In experiments on BaMn2Ge2 (I4/mmm), the ordered moment is 3.6 μB (for Mn, 2 K, neutron diffraction). We ran MVS on BaMn₂Ge₂ in #139 and found that its density of states within about 0.2 eV of the Fermi level is 0.563 states/eV per atom, its spin polarisation near the Fermi level is -10.75 % and its largest spin moment on one atom is 3.563 μB.